MgHPO3·6H2O (R3): calculated and measured properties

### Volume
| source | value | notes |
|---|---|---|
| r2SCAN+rVV10 | 8.3 Å³/atom | calculated |
| experiment | 8.53 Å³/atom | 108 K, diffraction |
| experiment | 8.66 Å³/atom | 293 K, diffraction |